At the DFT (PBEsol) level, rhombohedral LiAg [R3̄m] (1:1 superlattice) shows a volume per atom of 15.7 Å³ per atom. Experimentally, LiAg (Pm-3m) has a volume of 15.90 Å³/atom (diffraction).